Crystal  Symmetry  Case  Functional  Remark  Result  experiment
CsInHf₂Se₆  Amm2, No. 38  at 4 GPa  LAK  -  theoretical band gap 0.0 eV  -
AlB₅N₆  P-62m, No. 189  -  GFN1-xTB (tight binding)  doubtful  CBM effective mass 1.22 m_0  -
Cu2GaAlO4  P-3m1  +1.2% biaxial strain in the (10-10) plane  LDA+U  -  energy relative to the unstrained structure 4.194 meV/atom; average of the two in-plane principal stresses (tension taken as positive) 5.418 GPa  -
fluorite-type nickel disilicide  -  +3% (001) biaxial strain  LDA  -  cell volume per atom 13 Å3/atom  unstrained NiSi2 (Fm-3m): volume = 13.17 Å³/atom (diffraction)